In experiments on unstrained ZnS (6H, P63mc), the band gap is 3.84 eV. 6H-ZnS (space group P63mc) (+3% uniaxial strain along [11-20]) was studied in PBEsol, where its calculated lowest direct bandgap equals 1.993 eV.
ordered PbZnS$_{1.5}$Te$_{0.5}$ (space group #38) was studied in r²SCAN, where its calculated lowest direct bandgap equals 1.341 eV.
C$_6$H$_{12}$N$_2$O$_8$ (space group #2) (at a pressure of 4 GPa) was studied in HSE06+D3, where its calculated lowest direct bandgap equals 5.713 eV.
Ba$_2$Cu$_2$BiSb (space group #115) was studied in HSE06, where its calculated lowest direct bandgap equals 0.366 eV and its hole eff. mass (directional harmonic avg.) equals 0.077 m_0.
Ba$_3$SrNb$_2$O$_9$ (space group #164) (+2.25% [0001]/[11-20] shear strain) was studied in HSE06, where its calculated lowest direct bandgap equals 4.484 eV.
When unstrained InTe (I4/mcm) is measured, the band gap is 0.22 eV (polycrystal, optical absorption). tetragonal InTe (space group I4/mcm) (-2.4% biaxial strain in the (100) plane) was studied in HSE06, where its calculated lowest direct bandgap equals 0.225 eV, its E$_{strained}$ − E$_{unstrained}$ equals 6.315 meV per atom and its mean in-plane stress σ$_∥$ (positive = tensile) equals -1.314 GPa.
Within vdW-DF2, PbSn$_2$S$_3$ (space group #164) (in the unit cell of PbSn$_2$Se$_3$) is found to have a calculated lowest direct bandgap of 0.669 eV.
In the lab, unstrained Xe (solid, Fm-3m) shows a band gap of 9.3 eV (55 K). xenon (Xe) (space group #229) (+3.6% [001]/[110] shear strain) was studied in DSH, where its calculated lowest direct bandgap equals 10.25 eV.